Computed values

Compound	Space group	Case	Theory	Remark	Result	measured
orthorhombic CaBaF4	Cmcm, #63	-	PET-MAD-S 1.6 (machine-learned potential)	-	bulk modulus 46 GPa	-
YPdLi4	F-43m	-	HSE06 hybrid DFT	-	lowest zone-center optical phonon frequency (negative if imaginary) 39.19 1/cm	-
tetragonal Al7AuLa2	P4mm, #99	-	r2SCAN meta-GGA	-	resistivity ρ at 300 K 40.5 μΩ cm	-
tetragonal AlGa2N3	I-4m2, #119	-1.6% axial strain in the [110] direction	r2SCAN meta-GGA	-	mean strain normal to the load axis 0.573 %	-
monoclinic TiZrHfMg3N6	C2, #5	-	r2SCAN meta-GGA	-	average distance d_avg from Ti to the 6 nearest atoms 2.125 Å; average distance d_avg from Zr to the 6 nearest atoms 2.201 Å	-
monoclinic YBS3	C2/m, #12	(001) in-plane biaxial strain of +2.25%	vdW-DF2	-	cell volume per atom 20.2 Å^3/atom	-
Mg6SeTe5	R3	+3% biaxial strain in the (10-10) plane, other dimensions held	PET-OMat-S (machine-learned potential)	-	lowest zone-center optical phonon frequency (negative if imaginary) 44.69 1/cm	-
BiSBr	P3m1	-	rev-vdW-DF2	-	cell volume per atom 29.8 Å^3/atom	BiSBr (Pnma): volume = 26.00 Å³/atom (diffraction)
rhombohedral In4NiPd2	R-3m, #166	-	DFT (PBEsol)	without LO-TO splitting	ω_max(Γ) 211 1/cm	-
tetragonal RhLaSi	P4/nmm, #129	-	HSE06 hybrid DFT	doubtful: it relaxed to a cell whose proportions differ from the given one's by over 8%	elastic tensor component C44 38.66 GPa; Poisson's ratio (Hill) 0.184; longitudinal sound velocity vl (polycrystalline) 4.311 km/s; transverse sound velocity vt of the polycrystalline aggregate 2.683 km/s; θD^el 314.0 K	-
rhombohedral Sn3TeSe5	R3, #146	(0001) in-plane biaxial strain of -0.75%	DFT-LDA	-	strain-induced change in total energy 0.973 meV per atom; average in-plane stress (σxx + σyy)/2 (tensile > 0) -0.799 GPa	-
rhombohedral Zn5Mg2Se2Te5	R3m, #160	-	SevenNet-0 (machine-learned potential)	without LO-TO splitting	ω_max(Γ) 294 1/cm	-
HfSnS4	P-3m1	-	r²SCAN+D3(BJ)	-	lattice parameter a 3.639 Å; cell parameter along the c axis 11.81 Å; mass per unit volume 5.218 g/cm^3; mean nearest-neighbour (NN) spacing 2.551 Å; minimum first-shell distance around Sn 2.563 Å; maximum first-shell bond length around tin 2.563 Å	-
tetragonal MoVTa10	I4/mmm, #139	-	SOGGA	-	cell volume per atom 17.0 Å^3/atom	-
tetragonal Ni2PtMn	I-4m2, #119	-	r2SCAN meta-GGA	-	DOS near EF (about ±0.4 eV) 0.861 states/eV per atom; spin polarization P close to the Fermi level -53.58 %; maximum zone-centre vibrational frequency of the computational cell 261.0 1/cm; max. atomic spin moment ms 3.815 Bohr magnetons	-
NbMoPt6Zn4	I4/mmm	-	HSE06 hybrid DFT	-	DOS near EF (about ±0.4 eV) 0.315 states/eV per atom	-